Simulation summary

DD-r²SCANH predicts that MgZnSSe in P63mc (at 2 GPa) has a calculated Eg (direct) of 3.827 eV. DFT (r2SCAN) predicts that orthorhombic ZnCdS₂ in Pmn2₁ has a unit-cell parameter a of 3.954 Å, a unit-cell parameter b of 8.013 Å, a c-axis lattice parameter of 5.621 Å, a density of 4.510 g cm⁻³ and an average nearest-neighbor distance ⟨dNN⟩ of 2.382 Å. hybrid DFT (HSE06) predicts that orthorhombic Hg₃BeTe₂S₂ in Cmm2 has a calculated VBM–CBM gap of 0.8 eV. r²SCAN+D3(BJ) predicts that moissanite-6H (SiC) has a softest optical mode frequency at q = 0 (negative if unstable) of 147.2 cm-1, an orientationally averaged electronic relative permittivity εr,∞ of 6.584, a direction-averaged n(0) of 2.566 and a birefringence n∥ − n⊥ relative to the optic axis of 0.039. In the lab, SiC (P63mc) shows an electronic permittivity of 6.7 (6H, 300 K), a refractive index of 2.8 (6H, at 400 nm) and a size of the birefringence of 0.043 (6-layer polytype, at 589 nm, Thibault's sodium-light value). hybrid DFT (HSE06) gives orthorhombic Pb₃Fe₂Mn in Cmmm a softest optical mode frequency at q = 0 (negative if unstable) of 47.17 cm-1. LAK gives cubic AlZnMgCa in F4̄3m a formation enthalpy of -0.1 eV atom⁻¹. r²SCAN+D3(BJ) gives trigonal ZrY₂N₃ in P3̄m1 an atomic volume of 13 Å3/atom. DFT (PBEsol) predicts that monoclinic Mg₃LiRbO₄ in Cm has an atomic volume of 13 Å3/atom. r²SCAN+D3(BJ)-ATM gives rhombohedral InSc₃Zn₂O₈ in R3̄m an effective mass of electrons of 0.37 mₑ. MACE-MPA-0 (machine-learned potential) predicts that tetragonal Al₄Ga₂ZnY in P4/mmm has a formation enthalpy of -0.2 eV atom⁻¹. DFT (PBEsol) gives trigonal Mg₄Cd₂S₃Se₃ in P3m1 a Debye temperature ΘD from the average sound velocity of 242.0 K. hybrid DFT (HSE06) predicts that monoclinic PtHfLi₄O₆ in C2 has an effective mass of electrons of 2.06 mₑ. DFT (PBEsol) gives cubic PtNiGe in F4̄3m (remark: without LO-TO splitting) a top zone-centre optical mode of 249 cm-1. WC gives hexagonal SnCu₃ in P6₃/mmc ((0001)-plane biaxial strain: -2%) a calculated VBM–CBM gap of 0.0 eV. In experiments on unstrained SnCu3 (Cmcm), the band gap is 0 eV (metallic, no gap). PET-MAD-S 1.6 (machine-learned potential) predicts that trigonal Zn₃Hg₃SeTe₅ in P3m1 has an atomic volume of 31 Å3/atom. DFT (r2SCAN) predicts that monoclinic Si in P2₁/m (remark: without LO-TO splitting) has a top zone-centre optical mode of 555 cm-1. Measurements on Si (diamond, Fd-3m) find a highest zone-centre phonon of 521 cm⁻¹ (Raman scattering). PBEsol+DMFT gives Sc2Ru3Ir in R-3m (on the lattice of Sc2Fe3Ir) a largest screened d-shell local moment in the paramagnetic phase of 0.100 μB, a largest equal-time local magnetic moment of any d shell of 1.516 μB and an effective mass enhancement of 1.121. DSH predicts that zincblende AlN ((001)-plane biaxial strain: +3%) has a calculated Eg (direct) of 5.775 eV. Experiment gives AlN (F-43m) a smallest direct gap of 5.93 eV (film, spectroscopic ellipsometry). DFT (LDA) predicts that tetragonal PtNb₂Zr in P4₂/mmc has a formation enthalpy of -0.5 eV atom⁻¹. DFT (r2SCAN) predicts that rhombohedral Sn₄NiCo₂ in R3̄m (keeping the Co₂AgSn₄ lattice) (remark: without LO-TO splitting) has a top zone-centre optical mode of 183 cm-1. DFT (r2SCAN) gives hexagonal TiS in P6̄2m (remark: without LO-TO splitting) a top zone-centre optical mode of 441 cm-1. PET-OMAD-S (machine-learned potential) predicts that cubic InCu₃ in Pm3̄m (remark: without LO-TO splitting) has a top zone-centre optical mode of 200 cm-1. WC gives rhombohedral VNb₃Ta₂ in R3̄m a calculated VBM–CBM gap of 0.0 eV. DFT (PBEsol) predicts that tetragonal MgBa₂S₂Br₂ in I4/mmm has an atomic volume of 28 Å3/atom.